dipotassium nickel tetrafluoride (space group I4/mmm, tetragonal), +2.4% biaxial strain in the (001) plane by DFT-PBEsol -> volume 15.3 A^3/atom [expt.: unstrained K2NiF4 (I4/mmm): volume 15.06 Å³/atom (diffraction)]
Y2HfSiO7 (space group Cm, monoclinic), +1% uniaxial strain along [001] by DFT (LDA) -> volume 14.0 A^3/atom
Cs2RbLaCl6 (space group Fm-3m, cubic) by DFT-PBE -> volume 41.7 A^3/atom
Co2NiCu2 (space group R3m, rhombohedral) by MACE-MPA-0 (machine-learned potential) -> volume 11.3 A^3/atom